Computed values

- cubic YAgCuGa (F-43m, No. 216): PET-OMat-S (machine-learned potential) formation enthalpy -0.3 eV per atom
- tetragonal Ti3Ni2Zn (P4/mmm, No. 123): PET-OMat-S (machine-learned potential) formation enthalpy -0.3 eV per atom
- fluorite-type SiO2 (Fm-3m): HSE06+D3(BJ) (remark: doubtful: it includes the strain energy of another functional's geometry) formation enthalpy -1.7 eV per atom; vs measured: SiO2 (P3121): formation enthalpy -910.9 kJ/mol (298 K, Kubaschewski thermochemical tables)
- monoclinic Hf2Co3Ni4 (C2/m, No. 12): PET-OMat-S (machine-learned potential) formation enthalpy -0.4 eV per atom
- rhombohedral Ti2W2C3 (R3m, No. 160): RPA@r²SCAN (remark: doubtful: it includes the strain energy of another functional's geometry) formation enthalpy -0.4 eV per atom
- cubic MnRuPt6 (Fm-3m, No. 225): PBEsol formation enthalpy -0.1 eV per atom
- cubic Er3PbB (Pm-3m, No. 221): PET-OMat-S (machine-learned potential) formation enthalpy -0.4 eV per atom
- orthorhombic GePb3 (Pmmn, No. 59): PBEsol formation enthalpy 0.3 eV per atom
- NaAgSe (Cmme): MACE-MPA-0 (machine-learned potential) (remark: doubtful: it relaxed to a cell whose proportions differ from the given one's by over 8%) formation enthalpy -0.6 eV per atom
- HfPd3 (Pm-3m): PBEsol formation enthalpy -0.9 eV per atom; vs measured: HfPd3 (P63/mmc): formation enthalpy -0.917 eV per atom
- Zn2CdHg2Se2Te3 (P1), P1 order with 54% unlike pairs: r2SCAN (remark: doubtful: it includes the strain energy of another functional's geometry) formation enthalpy -0.5 eV per atom
- orthorhombic HfZrCuNiSn4 (Pmm2, No. 25): LDA (remark: doubtful: it includes the strain energy of another functional's geometry) formation enthalpy -0.3 eV per atom
- orthorhombic SrPdSn2 (Cmcm, No. 63): r²SCAN+SOC formation enthalpy -0.7 eV per atom
- cubic TiPdNiGa (F-43m, No. 216): RPA@r²SCAN formation enthalpy -0.6 eV per atom
- tetragonal RbAgHgS2 (I-4m2, No. 119): mBEEF formation enthalpy -0.5 eV per atom
- orthorhombic CuPdNi2Al2 (Amm2, No. 38): MACE-MPA-0 (machine-learned potential) formation enthalpy -0.5 eV per atom
- monoclinic MnAlB (C2/m, No. 12): r2SCAN formation enthalpy -0.2 eV per atom
- tetragonal Tl2Sc2Bi2S (I4/mmm, No. 139): PET-OMat-S (machine-learned potential) (remark: doubtful: it includes the strain energy of another functional's geometry) formation enthalpy -0.7 eV per atom
- tetragonal Sc3Ag2In (P4/mmm, No. 123): HSE06 (remark: doubtful: it includes the strain energy of another functional's geometry) formation enthalpy -0.4 eV per atom
- Ni5GaP (P4/mmm): PBEsol formation enthalpy -0.5 eV per atom
- monoclinic HfSTe (P2/m, No. 10): rMS-RPBEl (remark: doubtful: it includes the strain energy of another functional's geometry) formation enthalpy -1.1 eV per atom
- orthorhombic TaW2C (Cmmm, No. 65): HSE06 (remark: doubtful: it includes the strain energy of another functional's geometry) formation enthalpy -0.1 eV per atom
- MnPt2Sb (I4/mmm): optB88-vdW formation enthalpy -0.1 eV per atom
- Fe3Co3Pt2Ni2 (P4mm): MACE-MPA-0 (machine-learned potential) formation enthalpy -0.1 eV per atom
- D03 Cu3Sn: SCAN formation enthalpy 0.1 eV per atom; vs measured: Cu3Sn (ε): formation enthalpy -31 kJ/mol, or -0.081 eV/atom (298 K)
- Ti6In2N (P-3m1): RPA@r²SCAN formation enthalpy -0.6 eV per atom
- orthorhombic Zn4SSe3 (Pmn21, No. 31): r2SCAN formation enthalpy -0.9 eV per atom
- Sr2Pd4ZnPb3 (P-4m2): PBEsol formation enthalpy -0.5 eV per atom
- CaNiBr6 (R-3): r2SCAN formation enthalpy -1.1 eV per atom
- Al5Te6 (C2/m): optB88-vdW (remark: doubtful: it includes the strain energy of another functional's geometry) formation enthalpy -0.3 eV per atom
- CaY2ZrO6 (R3): r2SCAN formation enthalpy -3.7 eV per atom
- tetragonal Zn3SnSe4 (I-42m, No. 121): r2SCAN formation enthalpy -0.6 eV per atom